DFT results

| Crystal | Symmetry | System | experiment | Theory | Remark | Result |
|---|---|---|---|---|---|---|
| Be2GaN2Cl | P-6m2 | - | - | DFT-PBEsol | - | conduction-band effective mass 0.65 m0 |
| In2GaAl2N5 | R3m, no. 160 | under biaxial strain of +1.2% in the (0001) plane | - | PBE+D3(BJ) | - | theoretical E_gap 0.9 eV |
| GeSe | Fm-3m, no. 225 | in the SnSe lattice | unstrained GeSe (Pnma): bulk modulus 37.9 GPa | DFT-r2SCAN | - | bulk modulus B 24 GPa |
| Hf2SnSe4Te2 | P3m1, no. 156 | - | - | r2SCAN+rVV10 | doubtful: it includes the strain energy of another functional's geometry | enthalpy of formation -1.0 eV per atom |
| FePO4-II | - | - | FePO4 (P3121): volume 13.62 Å³/atom (173 K, diffraction) | DFT-PBEsol | - | cell volume per atom 11 Å³ per atom |
| MgCdZn2O4 | Cm, no. 8 | - | - | MACE-MPA-0 (machine-learned potential) | - | cell volume per atom 13 Å³ per atom |
| AgInBi2 | Immm, no. 71 | under biaxial strain of +1% in the (001) plane | - | PET-OMAD-S (machine-learned potential) | - | E(ε) − E(0) 0.867 meV atom⁻¹; mean biaxial stress (tension positive) 0.481 GPa |
| alpha-Si3N4 | P31c, no. 159 | under biaxial strain of -1.2% in the (0001) plane | - | DFT-PBEsol | - | E(ε) − E(0) 4.540 meV atom⁻¹; mean biaxial stress (tension positive) -5.774 GPa |
| SiZr2TiO8 | C2/m | - | - | DFT-PBE | - | conduction-band effective mass 1.01 m0 |
| Cd2Zn2S3Se | P3m1, no. 156 | +1.5% biaxial (0001) strain at constant perpendicular cell length | - | Stillinger-Weber (force field) | - | min. optical phonon freq. at Γ (imag. as negative) 28.77 cm-1 |
| Pb2AlNbO6 | P4/mmm, no. 123 | +3% [110] uniaxial strain | - | DFT-PBE | - | theoretical E_gap 0.9 eV |
| Zr2Si3C3Sn2 | P3m1, no. 156 | P = 6 GPa | - | DFT-PBEsol | - | DOS near EF (about ±0.2 eV) 0.503 states/eV per atom |
| Ta2Al3C4 | P63/mmc | - | - | vdW-DF-cx | - | DOS near EF (about ±0.4 eV) 0.135 states/eV per atom |
| Ta4Ru2N3 | C2/m | -0.75% biaxial strain in the (001) plane | - | LAK | - | DOS near EF (about ±0.2 eV) 0.562 states/eV per atom |
| CoAl | C2/m | spins ferromagnetic | - | DFT-r2SCAN | - | net magnetization 0.4 μ_B/atom |
| PbSnO3 | Amm2 | - | PbSnO3 (Fd-3m): volume 15.39 Å³/atom (diffraction) | DFT-PBEsol | - | cell volume per atom 14 Å³ per atom |
| ordered Hf0.25Ti0.75O2 | Cm, no. 8 | -2.25% biaxial (001) strain at constant perpendicular cell length | - | GFN1-xTB (tight binding) | doubtful | orientationally averaged effective hole mass (harmonic average) 3.010 m0 |
| Ta2NbN3 | P-6m2, no. 187 | -1.6% [1-100] uniaxial strain | - | DFT-PBE | - | cell volume per atom 11 Å³ per atom |
| SrPbTi2S6 | P4/mmm, no. 123 | P = 3 GPa | - | rSCAN | - | DOS near EF (about ±0.2 eV) 0.223 states/eV per atom |
| Ga3PSb2 | I-4m2, no. 119 | - | - | SevenNet-0 (machine-learned potential) | - | cell volume per atom 26 Å³ per atom |
| In2GaAl2As5 | R3m, no. 160 | under biaxial strain of -3% in the (11-20) plane | - | DFT-PBEsol | - | unit-cell parameter a 4.061 Å; lattice constant c 49.10 Å; crystallographic density Dx 5.041 g/cm3; average nearest-neighbor distance 2.444 Å; d_min(Ga–first shell) 2.402 Å; largest Ga–ligand distance in the first coordination shell 2.496 Å |
| Zn6S5Se | P3m1, no. 156 | - | - | DFT (LDA) | - | theoretical lowest direct bandgap 1.557 eV |
| AlB2-type TiB2 | - | P = 12 GPa | - | DFT-PBEsol | - | DOS near EF (about ±0.2 eV) 0.119 states/eV per atom |
| InGa2AlO6 | R3 | -3% uniaxial strain along [0001] | - | DFT-r2SCAN | - | conduction-band effective mass 0.28 m0 |